DFT (PBEsol) run on CsCl-type LiI finished: average ε∞ = 4.490, direction-averaged n(0) = 2.119, birefringence n∥ − n⊥ relative to the optic axis = 0.000 [expt.: LiI (Fm-3m): electronic permittivity = 3.8; LiI (NaCl type, Fm-3m): refractive index = 1.96 (single crystal, at 470 nm)]
DFT (PBE) run on CdTe, at 3 GPa (remark: doubtful) finished: average ε∞ = 8.841, direction-averaged n(0) = 2.973 [expt.: CdTe (F-43m) at ambient pressure: electronic permittivity = 7.21; CdTe (zincblende, F-43m) at ambient pressure: refractive index = 2.7 (298 K)]